DFT results

orthorhombic TiSi3O8 (Cmmm, no. 65), -2.4% biaxial strain in (100), no Poisson relaxation by r2SCANh → calculated band gap Eg 3.41 eV
cubic Pb2FeCoO6 (Fm-3m, no. 225) by rSCAN → magnetization M 0.60 μ_B/atom
monoclinic Co3NiSi8 (C2/m, no. 12) by PBE → calculated band gap Eg 0.00 eV
In3GaS4, sheet by PBEsol → ⟨dNN⟩ 2.440 Å, vertical distance between the top and bottom atoms 5.147 Å, a-axis length 3.760 Å, unit cell dimension b 6.532 Å, avg. NN distance at the S site (3 neighbors) 2.471 Å
trigonal Mg2PCl (P3m1, no. 156) by PBE → average volume per atom 22.0 Å3/atom
orthorhombic LiAgS2 (Pnnm, no. 58) by PBEsol → average volume per atom 18.0 Å3/atom
Al2NP (P3m1), -2% biaxial strain in the (0001) plane by LDA → average volume per atom 14.2 Å3/atom
tetragonal CoPdPt (I4mm, no. 107) by PBEsol → magnetization M 0.90 μ_B/atom
rock-salt ScN (Fm-3m, no. 225), (001) in-plane biaxial strain of -1.5% by TPSS → elastic strain energy 8.751 meV/atom, average in-plane normal stress (+ tensile, − compressive) -7.728 GPa
trigonal CrCdSTe (P3m1, no. 156), under uniaxial strain of +0.5% in the [1-100] direction by PBEsol → DOS within ~0.2 eV of EF 0.554 states/eV per atom, avg. Fermi velocity vF 3.475 10⁵ m/s, DOS spin polarization near EF 2.06 %, maximum local spin moment 3.188 μ_B, elastic strain energy 0.054 meV/atom, axial stress under uniaxial loading (tensile positive) 0.247 GPa
L12 SnNi3 (Pm-3m) by PBE → mass per unit volume 9.397 g cm⁻³, ⟨dNN⟩ 2.641 Å, a-axis length 3.735 Å, avg. NN distance at the Sn site (12 neighbors) 2.641 Å [measured: a = 3.735 Å (diffraction)]
orthorhombic Hg2GeSe4 (Fmm2, no. 42) by r2SCAN (remark: doubtful: it includes the strain energy of another functional's geometry) → energy difference ΔE with respect to the I-4 ordered configuration 6.490 meV/atom
trigonal VPtS2Se2 (P-3m1, no. 164), (0001) in-plane biaxial strain of +1.6% by vdW-DF-cx → magnetization M 0.20 μ_B/atom
AlN (P63/mmc) by PBEsol+D3 → hole eff. mass (directional harmonic avg.) 0.679 mₑ
magnetite (Fe3O4) by PBEsol (remark: doubtful: the average over energy may be far from the value at the Fermi level itself, and can even change the other way) → DOS spin polarization near EF -74.36 %
CaCoNiAs2 (I-4m2), -2% biaxial strain in the (110) plane by LDA → DOS within ~0.2 eV of EF 0.838 states/eV per atom, DOS spin polarization near EF -14.25 %, maximum local spin moment 0.290 μ_B